{"compound": "orthorhombic PdWNbZr", "space_group": "No. 71", "system": "+1% uniaxial deformation along [010]", "method": "r²SCAN", "lowest optical phonon at the zone centre (negative if imaginary) [cm⁻¹]": 52.89}
{"compound": "rhombohedral IrNaF₆", "space_group": "No. 148", "method": "SCAN+rVV10", "density of states within about 0.2 eV of the Fermi level [states/eV per atom]": 0.929, "spin polarisation near the Fermi level [%]": -100, "largest spin moment on one atom [μB]": 1.245}
{"compound": "cubic ZrSr₆O₈", "space_group": "No. 225", "method": "DD-PBE0+SOC", "computed band gap [eV]": 6.4}
{"compound": "orthorhombic ordered Ta₀.₅Nb₀.₅W₃", "space_group": "No. 65", "method": "r²SCAN", "density of states within about 0.2 eV of the Fermi level [states/eV per atom]": 0.365}
{"compound": "orthorhombic CuCoTi", "space_group": "No. 63", "method": "HSE", "computed band gap [eV]": 0.0}
{"compound": "trigonal ordered Sn₀.₂₅Si₀.₇₅", "space_group": "No. 156", "system": "-3% uniaxial deformation along [0001]", "method": "r²SCAN", "mean transverse strain [%]": 0.481}
{"compound": "tetragonal ZrY₂P₃", "space_group": "No. 139", "system": "(001) biaxial strain, ε = +1%", "method": "rev-vdW-DF2", "volume [Å³/atom]": 21}
{"compound": "1T-NbTe₂", "system": "-1.5% uniaxial deformation along [1-100]", "measured": "unstrained NbTe2 (C2/m): volume = 26.20 Å³/atom (diffraction)", "method": "r2SCAN+D3(BJ)", "volume [Å³/atom]": 27}
{"compound": "trigonal TiNaKF₆", "space_group": "No. 149", "system": "+3% biaxial strain parallel to (10-10), zero out-of-plane strain", "method": "r²SCAN", "static dielectric constant": 6}
{"compound": "YRh3Al2", "space_group": "P6/mmm", "method": "r²SCAN", "volume [Å³/atom]": 17}
{"compound": "tetragonal AlBaLiSb₂", "space_group": "No. 119", "method": "HSE", "computed smallest direct gap [eV]": 0.951}
{"compound": "HgZn3SSe3", "space_group": "Cm", "method": "TASK", "electron effective mass [m_e]": 0.16}
{"compound": "orthorhombic BS", "space_group": "No. 42", "method": "rev-vdW-DF2", "computed smallest direct gap [eV]": 3.140}
{"compound": "GaAl2P2As", "space_group": "I-4m2", "system": "+3% biaxial strain in the (001) plane", "method": "DFT-LDA", "computed band gap [eV]": 1.2}
{"compound": "orthorhombic Hg₃BeTe₂S₂", "space_group": "No. 35", "method": "PET-OMat-S (machine-learned potential)", "formation energy [eV/atom]": -0.2}
{"compound": "tetragonal Ge₂Si", "space_group": "No. 141", "system": "(110) biaxial strain, ε = -1%", "method": "Tersoff (force field)", "energy relative to the unstrained cell [meV/atom]": 2.122, "mean in-plane stress, positive in tension [GPa]": -1.581}
{"compound": "trigonal Mg₂Cd₂SSe₃", "space_group": "No. 156", "method": "DFT-LDA", "formation energy [eV/atom]": -0.9}
{"compound": "tetragonal HgZnZr₂Sc₈", "space_group": "No. 139", "system": "-2% uniaxial deformation along [110]", "method": "HSE12s", "density of states within about 0.4 eV of the Fermi level [states/eV per atom]": 1.026, "energy relative to the unstrained cell [meV/atom]": 2.580, "uniaxial stress, positive in tension [GPa]": -1.581}
{"compound": "BaLuPd2Ga2", "space_group": "P-3m1", "method": "PET-MAD-S 1.6 (machine-learned potential)", "volume [Å³/atom]": 23}
{"compound": "orthorhombic Pt₂Mo", "space_group": "No. 71", "system": "(100) biaxial strain, ε = -0.8%", "method": "PBEsol+DMFT", "computed band gap [eV]": 0.0}
{"compound": "wurtzite GaP", "system": "(11-20) biaxial strain, ε = -1.5%", "method": "r²SCAN", "strain normal to the (11-20) plane [%]": 0.853}
{"compound": "rhombohedral Zn₄CdSe₂Te₃", "space_group": "No. 160", "system": "+1% uniaxial deformation along [1-100]", "method": "PET-OMat-S (machine-learned potential)", "volume [Å³/atom]": 29}
{"compound": "monoclinic MgSr₄AsP₇", "space_group": "No. 8", "method": "r²SCAN", "formation energy [eV/atom]": -0.9}
{"compound": "tetragonal Cu₂RuZr", "space_group": "No. 123", "method": "r²SCAN", "resistivity from phonons at 300 K (in the basal plane) [μΩ cm]": 12.63, "resistivity from phonons at 300 K (along c) [μΩ cm]": 18.18, "electron-phonon coupling constant λ": 0.104, "electrons' mean free path at 300 K [nm]": 25.98}
{"compound": "cubic Au₃AsSe₄", "space_group": "No. 215", "method": "r2SCAN+D3(BJ)", "density of states within about 0.2 eV of the Fermi level [states/eV per atom]": 0.537}
{"compound": "cubic Li₃N", "space_group": "No. 221", "system": "+1.5% uniaxial deformation along [001]", "method": "HSE", "computed smallest direct gap [eV]": 2.516}
{"compound": "YMn2Ga2C", "space_group": "P4/mmm", "system": "-1% uniaxial strain along [100]", "method": "GGA-PBEsol", "remark": "without LO-TO splitting", "highest zone-center phonon [cm-1]": 641}
{"compound": "orthorhombic ordered Ge₀.₅Si₀.₅O₂", "space_group": "No. 65", "system": "pressurized to 16 GPa", "method": "r²SCAN", "volume [Å³/atom]": 8}
{"compound": "L12 AgPt₃", "system": "-1% uniaxial deformation along [110]", "method": "HSE", "remark": "without LO-TO splitting", "highest zone-center phonon [cm-1]": 207}
{"compound": "tetragonal NiTi₃", "space_group": "No. 123", "method": "OFR2", "density of states within about 0.2 eV of the Fermi level [states/eV per atom]": 1.121, "mean Fermi velocity [10⁵ m/s]": 2.285}
{"compound": "orthorhombic CoReB₂", "space_group": "No. 38", "method": "r²SCAN", "formation energy [eV/atom]": -0.2}
{"compound": "monoclinic SnPbZnMgTe₄", "space_group": "No. 10", "method": "HSE", "computed band gap [eV]": 0.0}